DFT results

InAlO<sub>3</sub> [Cm] | r2SCAN+D3(BJ) (remark: doubtful: it includes the strain energy of another functional's geometry) | E<sub>f</sub>: -2.50 eV/atom
Al<sub>6</sub>As<sub>5</sub>P [P31m] | PET-MAD-S 1.6 (machine-learned potential) | E<sub>f</sub>: -0.63 eV/atom
In<sub>3</sub>AlGa<sub>2</sub>S<sub>3</sub>Se<sub>3</sub> [Cm] | PET-OMat-S+D3(BJ) (machine-learned potential) | E<sub>f</sub>: -0.58 eV/atom
Bi<sub>4</sub>Sb<sub>4</sub>Se<sub>3</sub>S<sub>3</sub>Te<sub>6</sub> [Pm] | PET-OMAD-S+D3(BJ) (machine-learned potential) | E<sub>f</sub>: -0.29 eV/atom
ZrTiGe<sub>2</sub>Si<sub>2</sub> [C2] | r2SCAN | E<sub>f</sub>: -0.45 eV/atom
In<sub>3</sub>GaSe<sub>2</sub>TeS [P31m] | PBE+D3 (remark: doubtful: it includes the strain energy of another functional's geometry) | E<sub>f</sub>: -0.50 eV/atom
WMoN<sub>2</sub> [P3m1] | PBE | E<sub>f</sub>: -0.11 eV/atom
tetragonal YOCl | PBE | E<sub>f</sub>: -3.10 eV/atom [expt.: formation enthalpy = -1020 kJ/mol (powder, 298 K, oxide melt drop solution calorimetry)]
TaInS2 [P-6m2] | PBE | E<sub>f</sub>: -0.89 eV/atom
VNbO<sub>4</sub> [Pmma] | LDA (remark: doubtful: it includes the strain energy of another functional's geometry) | E<sub>f</sub>: -2.69 eV/atom
Cs<sub>2</sub>H<sub>6</sub>SnO<sub>6</sub> [R-3] | LDA (remark: doubtful: it includes the strain energy of another functional's geometry) | E<sub>f</sub>: -1.56 eV/atom
GeBiSbTe₄ [P2] | r2SCAN | E<sub>f</sub>: -0.05 eV/atom
In<sub>3</sub>Ga<sub>3</sub>As<sub>2</sub>P<sub>3</sub>Sb [Pm] | PET-OMat-S (machine-learned potential) | E<sub>f</sub>: -0.23 eV/atom
YBiSbO<sub>4</sub>Br [I4/mmm] | PBE (remark: doubtful: it includes the strain energy of another functional's geometry) | E<sub>f</sub>: -1.94 eV/atom
TaVNb<sub>4</sub>N<sub>6</sub> [P-62m] | PET-MAD-S 1.6 (machine-learned potential) | E<sub>f</sub>: -1.35 eV/atom
W<sub>4</sub>Mo<sub>3</sub>N<sub>7</sub> [P-6m2] | MACE-MPA-0 (machine-learned potential) | E<sub>f</sub>: -0.33 eV/atom
Ba<sub>4</sub>Y<sub>2</sub>ScInSe<sub>10</sub> [Cm] | PBEsol | E<sub>f</sub>: -1.79 eV/atom
W2Mo2SeSTe6 [Pm] | LDA (remark: doubtful: it includes the strain energy of another functional's geometry) | E<sub>f</sub>: -0.29 eV/atom
CsRbRe<sub>2</sub>N<sub>4</sub>F<sub>4</sub> [C2] | PBEsol | E<sub>f</sub>: -1.06 eV/atom
Ba<sub>2</sub>AgSb [Fm-3m] | r2SCAN (remark: doubtful: it includes the strain energy of another functional's geometry) | E<sub>f</sub>: -0.82 eV/atom
YTaO4 [P21/c] | PBE | E<sub>f</sub>: -3.27 eV/atom [expt.: YTaO4 (M' monoclinic, P2/c): formation enthalpy = -2067 kJ/mol (powder, 298 K, oxide melt solution calorimetry with literature oxide enthalpies)]
Mg3SSeTe [Imm2] | r2SCAN (remark: doubtful: it includes the strain energy of another functional's geometry) | E<sub>f</sub>: -1.36 eV/atom
RhCo [C2/m] | LDA (remark: doubtful: it includes the strain energy of another functional's geometry) | E<sub>f</sub>: 0.08 eV/atom
In<sub>3</sub>AlO<sub>6</sub> [R3] | PBEsol | E<sub>f</sub>: -1.99 eV/atom
Sb<sub>2</sub>S<sub>3</sub> [Pnma] | PET-OMAD-S+D3(BJ) (machine-learned potential) | E<sub>f</sub>: -0.42 eV/atom [expt.: formation enthalpy = -151.7 kJ/mol (298 K, EMF of concentration cells)]
ScIn<sub>2</sub>Ga<sub>3</sub>Al<sub>6</sub>P<sub>12</sub> [P1] | PBE (remark: doubtful: it includes the strain energy of another functional's geometry) | E<sub>f</sub>: -0.50 eV/atom
PtSn<sub>4</sub> [Ccce] | r2SCAN | E<sub>f</sub>: -0.22 eV/atom
PdTaNbS<sub>6</sub> [Cm], free-standing 2D crystal, number of layers: 1 | PET-OMat-S (machine-learned potential) (remark: doubtful: it includes the strain energy of another functional's geometry) | E<sub>f</sub>: -0.83 eV/atom
SnPtSeS<sub>3</sub>, free-standing 2D crystal | PBEsol | E<sub>f</sub>: -0.43 eV/atom
VHfS<sub>4</sub> [P2/m], free-standing 2D crystal, number of layers: 1 | PBE+D3(BJ) | E<sub>f</sub>: -1.16 eV/atom
Al2B3As5 [R3m] | PBEsol | E<sub>f</sub>: 0.04 eV/atom
Si<sub>3</sub>H [P-3m1], free-standing 2D crystal, number of layers: 1 | PBEsol (remark: doubtful: it includes the strain energy of another functional's geometry) | E<sub>f</sub>: 0.04 eV/atom